Simulation summary

[r²SCAN] La5Ag3 (space group P4/mmm): volume per atom = 30.6 Å^3/atom
[r²SCAN+U] Pb4BiFeTi4O15 (space group Cmm2, orthorhombic): volume per atom = 13.4 Å^3/atom
[r²SCAN+U] CuZnW2O8 (space group P1, triclinic): volume per atom = 11.0 Å^3/atom
[r²SCAN] orthorhombic lanthanum gallate (space group Pnma, orthorhombic): volume per atom = 11.8 Å^3/atom; vs lab value: volume = 11.78 Å³/atom (diffraction)
[r²SCAN] Ti5Zn2Ga (space group I4/mmm, tetragonal): volume per atom = 15.9 Å^3/atom
[r²SCAN] MoZn7 (space group Fm-3m, cubic): volume per atom = 14.3 Å^3/atom
[r²SCAN] As2Te2Se (space group R-3m, rhombohedral): volume per atom = 27.8 Å^3/atom
[r²SCAN] Mn3Ga4Ge2 (space group C2): volume per atom = 15.1 Å^3/atom
[r²SCAN+rVV10] PbFCl-type barium fluorobromide: volume per atom = 24.9 Å^3/atom; vs lab value: volume = 25.20 Å³/atom (diffraction)
[HSE06] CsY3Cu2Te6 (space group C2/m, monoclinic): volume per atom = 33.3 Å^3/atom
[r²SCAN+rVV10] Na6Zn(SO4)4·2H2O (space group P-1): volume per atom = 11.0 Å^3/atom
[r²SCAN+rVV10] CoC4H2O4·3H2O (space group P-1, triclinic): volume per atom = 9.0 Å^3/atom; vs lab value: volume = 9.49 Å³/atom (167 K, diffraction)
[r²SCAN] Ti2InN MAX phase: volume per atom = 14.3 Å^3/atom
[r²SCAN] TiHg (space group P4/mmm, tetragonal): volume per atom = 18.6 Å^3/atom; vs lab value: volume = 18.29 Å³/atom (diffraction)
[r²SCAN] HfZr3 (space group P63/mmc, hexagonal): volume per atom = 23.2 Å^3/atom
[r²SCAN+rVV10] Sb8Se3 (space group R-3m, rhombohedral): volume per atom = 29.3 Å^3/atom